DFT results

TPSS predicts that orthorhombic CsBC7 (Amm2) has a calculated VBM–CBM gap of 0.43 eV. HSE06@PBE gives monoclinic InGa2Al3N6 (Cm) (uniaxial [001] strain of +1%, laterally clamped) a calculated VBM–CBM gap of 3.14 eV. PW91 predicts that Ag2Au7Sn2Bi (P3m1) has a calculated VBM–CBM gap of 0.00 eV. Experiment gives RbZn4As3 (P4/mmm) a band gap of 0.58 eV (polycrystal, Arrhenius fit of intrinsic resistivity above 595 K). HSE06 predicts that tetragonal RbZn4As3 (P4/mmm) has a calculated VBM–CBM gap of 0.72 eV. LDA predicts that trigonal AuBiS2 (P3m1) (fixed AuBiSe2 cell) has a calculated VBM–CBM gap of 0.00 eV. HSE06@PBE gives trigonal ordered Ga0.5Al0.5N (P3m1) (sheared by +3% between the [0001] and [1-100] axes) a calculated VBM–CBM gap of 3.83 eV. Experiment gives unstrained SiC (3C, F-43m) a band gap of 2.2 eV (bulk). PBE gives 3C-silicon carbide ([110] axis strained uniaxially by +2.4%) a calculated VBM–CBM gap of 1.14 eV. HSE06@PBE gives cubic strontium selenate (F-43m) a calculated VBM–CBM gap of 4.75 eV. As measured, ZrSSe (P-3m1) has a band gap of 1.46 eV (single crystal, n-type, approximate). GW (G0W0 from PBE) gives trigonal ZrSSe (P3m1) a calculated VBM–CBM gap of 1.11 eV. HSE06@PBE predicts that monoclinic Cd3SSeTe (Cc) has a calculated VBM–CBM gap of 1.29 eV. PBE+D3(BJ) gives cubic tungsten trisulfide (Pm-3m) a calculated VBM–CBM gap of 0.00 eV. optB88-vdW predicts that hexagonal ZrNb2N3 (P-62m) (fixed TaNb2N3 cell) has a calculated VBM–CBM gap of 0.00 eV. As measured, TiO2 (P42/mnm) has a band gap of 3.1 eV (rutile, bulk). revPBE predicts that rutile titanium dioxide (P42/mnm) has a calculated VBM–CBM gap of 1.79 eV. Measurements on ScTlS2 (P63/mmc) find a band gap of 1.51 eV (optical). GW (G0W0 from PBE) gives ScTlS2 (P63/mmc) a calculated VBM–CBM gap of 1.49 eV. Measurements on Te (P3121) find a band gap of 0.34 eV (300 K). WC predicts that Te (C2/m) has a calculated VBM–CBM gap of 0.00 eV. r2SCAN predicts that cubic V2Ni (Fm-3m) (pressure: 6 GPa) has a calculated VBM–CBM gap of 0.00 eV. HSE06@PBE predicts that hexagonal NaSnN (P63mc) (uniaxial [0001] strain of -3%, laterally clamped) has a calculated VBM–CBM gap of 1.88 eV. In experiments on unstrained Ag2S (low-temperature monoclinic, P21/c), the band gap is 1.0 eV (298 K). PBEsol predicts that orthorhombic silver sulfide (Cmcm) (biaxial ε_∥ = +2.4%, (100) plane) has a calculated VBM–CBM gap of 0.93 eV. r2SCAN+D3(BJ) gives monoclinic TiRu3O8 (P2/m) (biaxial ε_∥ = -3%, (001) plane) a calculated VBM–CBM gap of 0.00 eV. PBE+D3 predicts that Na2SeO (P-6m2) has a calculated VBM–CBM gap of 0.32 eV. LDA gives In2GaAlO6 (Cm) a calculated VBM–CBM gap of 1.78 eV. HSE06@PBE predicts that HfSi5N8 (Pm) has a calculated VBM–CBM gap of 4.36 eV. GW (G0W0 from PBE) predicts that trigonal GaBNP (P3m1) has a calculated VBM–CBM gap of 1.33 eV. mBJ gives BaCaZr2O6 (Fm-3m) a calculated VBM–CBM gap of 4.21 eV. HSE06 predicts that hexagonal Sc2InAlO6 (P-6m2) has a calculated VBM–CBM gap of 4.06 eV. Measurements on Cd0.5Zn0.5S0.5Se0.5 (wurtzite, P63mc) find a band gap of 2.43 eV (film, 300 K, optical transmission). HSE06@PBE predicts that trigonal CdZnSSe (P3m1) (biaxial ε_∥ = +3%, (11-20) plane) has a calculated VBM–CBM gap of 1.28 eV. HSE03 predicts that monoclinic In3GaSbAs3 (Pm) (biaxial ε_∥ = -2.25%, (001) plane) (remark: doubtful: the step to a band edge, which was taken from another method's bands, may not hold here) has a calculated VBM–CBM gap of 0.00 eV. r2SCAN gives hexagonal TiWS2Se2 (P-6m2) a calculated VBM–CBM gap of 0.00 eV. As measured, CuNbO3 (C2/m) has a band gap of 2.0 eV (approximate value). PBE predicts that rhombohedral CuNbO3 (R-3c) has a calculated VBM–CBM gap of 0.32 eV. Measurements on ZnS (P63mc) find a band gap of 3.91 eV (2H, 2 K, gap at Gamma). HSE06@PBE gives wurtzite zinc sulfide (P63mc) a calculated VBM–CBM gap of 3.20 eV. HSE06@PBE gives orthorhombic ordered In0.5Al0.5Sb (Pmc21) a calculated VBM–CBM gap of 1.17 eV. GW (G0W0 from PBE) predicts that Sn3SiC4 (P-43m) has a calculated VBM–CBM gap of 2.23 eV.